DFT results

strontium copper tin phosphide Sr3Cu2Sn2P4 (R-3m); r2SCAN+rVV10; computed minimum direct band gap 0.47 eV; computed band gap with SOC 0.22 eV
cadmium fluoride (P42/mnm); DFT-HSE06; computed minimum direct band gap 4.97 eV; computed band gap with SOC 4.95 eV; theoretical density 5.37 g/cm³; energy relative to competing phases -812 meV/atom; vs expt.: CdF2 (Fm-3m): smallest direct gap = 8.4 eV, band gap = 8.0 eV (approximate), density = 6.382 g/cm³ (293 K)
Ga4S3Se (R3m); DFT-HSE06; computed minimum direct band gap 2.43 eV; computed band gap with SOC 2.43 eV
orthorhombic InS (Pnnm); DFT-HSE06; computed minimum direct band gap 2.42 eV; computed band gap with SOC 1.81 eV; vs expt.: smallest direct gap = 2.45 eV (single crystal, 290 K, electroreflectance), band gap = 2.07 eV (orthorhombic, 4.2 K)
CaO2 (C2/c); DFT-HSE06; computed minimum direct band gap 5.89 eV
vanadium molybdenum oxide V2Mo2O11 (Cc); DFT-HSE06; computed minimum direct band gap 2.46 eV
TaSbO5 (P21/c); DFT-HSE06; computed minimum direct band gap 2.62 eV
SrCaCo(PO4)2 (P-1); r2SCAN+U; computed minimum direct band gap 3.62 eV; computed band gap with SOC 3.62 eV
Y2Si2O7 (C2); DFT-HSE06; computed minimum direct band gap 6.40 eV
In2(TeO3)3 (P63/m); DFT-HSE06; computed minimum direct band gap 4.82 eV; computed band gap with SOC 4.74 eV; theoretical density 5.15 g/cm³; energy relative to competing phases 37 meV/atom
Cd2Hg2S3Te (Cmm2); DFT-HSE06; computed minimum direct band gap 0.84 eV; computed band gap with SOC 0.74 eV
copper tungsten oxide Cu3WO6 (Pa-3); DFT-HSE06; computed minimum direct band gap 3.51 eV
lanthanum gallium oxide La3GaO6 (R-3), no spin; r2SCAN+rVV10; computed minimum direct band gap 4.29 eV
magnesium cadmium oxide Mg4CdO5 (I4/m); DFT-HSE06; computed minimum direct band gap 4.91 eV; computed band gap with SOC 3.99 eV
orthorhombic gadolinium scandate; DFT-HSE06; computed minimum direct band gap 6.19 eV
AlCuHgMgTe4 (I-4); DFT-HSE06; computed minimum direct band gap 1.67 eV; computed band gap with SOC 1.44 eV
radium nitrate (P-1); DFT-HSE06; computed minimum direct band gap 5.15 eV
Ag2S (Cmcm); r2SCANh; computed minimum direct band gap 2.19 eV; computed band gap with SOC 2.17 eV; theoretical density 6.66 g/cm³; vs expt.: Ag2S (P21/c): band gap = 1.0 eV (300 K), band gap = 1.06 eV; Ag2S (argentite/acanthite): density = 7.3 g/cm³
F6H4KY3 (Fm-3m); DFT-HSE06; computed minimum direct band gap 4.40 eV; theoretical density 3.75 g/cm³
CsBa6HfRu4O18 (R3m); DFT-HSE06; computed minimum direct band gap 1.62 eV
SnV2O7 (Pa-3); DFT-HSE06; computed minimum direct band gap 4.27 eV; computed band gap with SOC 4.26 eV
Ag2HgS3SnTe (Cm); DFT-HSE06; computed minimum direct band gap 0.66 eV; computed band gap with SOC 0.65 eV
BHg10MoO18Zn6 (P1); DFT-HSE06; computed minimum direct band gap 1.56 eV
GaH2Na3O9P2 (C2/m); DFT-HSE06; computed minimum direct band gap 6.11 eV